Calculated properties

- Co2NiS2Sn2 in C2/m, under uniaxial strain of +2% in the [001] direction, other dimensions fixed: MACE-MPA-0 (machine-learned potential) E(ε) − E(0) 3.083 meV atom⁻¹, stress along the uniaxial loading direction (positive for tension) 3.022 GPa
- C6Si5Sn in C2, P = 10 GPa: r2SCAN atomic volume 11 Å³/atom
- CaFe2Se4 in I41/amd: PBE lattice constant a 7.266 Å, unit-cell parameter c 11.69 Å, ρ 5.035 g cm⁻³, avg. NN distance r_NN 2.522 Å
- Ge3Pd4Si in P21/m, P = 6 GPa: r2SCAN atomic volume 15 Å³/atom
- Cd3MgO7Zn3 in Cm, under uniaxial strain of +1.6% in the [001] direction, other dimensions fixed: PBE calculated energy band gap 0.3 eV
- CrO7SbY2 in Imma: r2SCAN maximum local spin moment 2.900 Bohr magnetons
- SiGe in Ama2, -1.6% uniaxial strain along [100]: Tersoff (force field) atomic volume 21 Å³/atom
- GeTa in P63/mmc: revPBE atomic volume 23 Å³/atom
- S7SeTaW3 in P3m1: r²SCAN+rVV10 density of electronic states g(E) within roughly 0.4 eV on either side of the Fermi level 0.172 states/eV per atom
- Al2GaN4Sc in P-42m, +1.5% shear, axes [001] and [100]: PBEsol effective mass of electrons 0.31 m_e
- NbO4W in Cmmm: PBEsol lowest q = 0 optical phonon frequency ν_opt (minus sign if imaginary) 127.8 cm-1
- CoIrSi2 in P21: vdW-DF-C09 calculated energy band gap 0.0 eV
- Al2Ta in P6/mmm: PBE calculated energy band gap 0.0 eV
- 4H-SiC in P63mc, started as P63mc (form 2): LDA (remark: doubtful: it includes the strain energy of another functional's geometry) ΔH_f -0.3 eV atom⁻¹; vs lab value: formation enthalpy = -66.6 kJ/mol (4H)
- L12 Cu3Ag in Pm-3m, -1% biaxial strain in the (001) plane: r2SCAN density of electronic states g(E) within roughly 0.2 eV on either side of the Fermi level 0.266 states/eV per atom, E(ε) − E(0) 1.559 meV atom⁻¹, mean in-plane stress σ_∥ (positive = tensile) -1.737 GPa
- Pb3Se4Sn2Te in I4mm: PET-MAD-S 1.6 (machine-learned potential) (remark: without LO-TO splitting) highest Γ-point phonon frequency 152 cm-1
- wurtzite-derived magnesium germanium nitride, ε_[001] = -1.5%, uniaxial: mBJ calculated energy band gap 4.3 eV; vs lab value: MgGeN2 (Pna21): band gap = 4.28 eV (film, optical transmittance)
- hcp cobalt metal in P63/mmc, +2% (0001) biaxial strain, out-of-plane dimension fixed: PBEsol density of electronic states g(E) within roughly 0.2 eV on either side of the Fermi level 0.875 states/eV per atom, spin polarization near E_F -63.42 %, maximum local spin moment 1.615 Bohr magnetons, mean in-plane stress σ_∥ (positive = tensile) 10.54 GPa; vs lab value: unstrained Co (P63/mmc): ordered moment = 1.71 μB (powder, for Co)
- Hf4N7NbZr2 in C2/m, ε_[001] = +1.5%, uniaxial: PBE atomic volume 12 Å³/atom
- AlIn3P4 in P-43m: r2SCAN hole eff. mass (directional harmonic avg.) 0.259 m_e
- Ni4ZnO5 in Immm, +2% biaxial strain in the (001) plane: PBE lattice constant a 3.069 Å, cell length b 4.324 Å, unit-cell parameter c 14.71 Å, ρ 6.468 g cm⁻³, avg. NN distance r_NN 2.106 Å, shortest Ni–neighbor distance in the first coordination shell 2.095 Å
- AlIn3O6 in R3, -1.6% equibiaxial strain in (0001): PBE ε_⊥ (normal to the (0001) plane) 1.419 %
- CoMoSi2 in P4/mmm: PET-OMat-S (machine-learned potential) bulk modulus B 200 GPa
- Cd2HgSe6Zn3 in P3m1: PBEsol atomic volume 25 Å³/atom
- GeSi2O6 in C2, +2% uniaxial strain along [001]: r2SCAN calculated lowest direct bandgap 5.710 eV
- zirconium(IV) sulfide (ZrS2) in P63mc: PBE+D3(BJ) atomic volume 22 Å³/atom
- HgTe in P3221, +1% biaxial strain in the (0001) plane: r2SCAN (remark: without LO-TO splitting) highest Γ-point phonon frequency 178 cm-1; vs lab value: HgTe (zinc blende, F-43m): highest zone-centre phonon = 116 cm⁻¹ (film, 1.5 K, resonant Raman scattering)
- HfSnSe4 in P4/mmm: PW91 density of electronic states g(E) within roughly 0.2 eV on either side of the Fermi level 0.573 states/eV per atom
- nickel digermanide (NiGe2) in Cmce, +1% equibiaxial strain in (001): PBEsol density of electronic states g(E) within roughly 0.4 eV on either side of the Fermi level 0.376 states/eV per atom, mean in-plane stress σ_∥ (positive = tensile) 2.457 GPa
- rock-salt scandium mononitride: PET-MAD-S 1.6 (machine-learned potential) atomic volume 11 Å³/atom; vs lab value: volume = 10.94 Å³/atom (diffraction)
- trihafnium tetranitride (Hf3N4) in I-43d: PBE atomic volume 16 Å³/atom
- In3NSb2 in Immm, P = 4.5 GPa: PBE+D3(BJ) density of electronic states g(E) within roughly 0.2 eV on either side of the Fermi level 0.319 states/eV per atom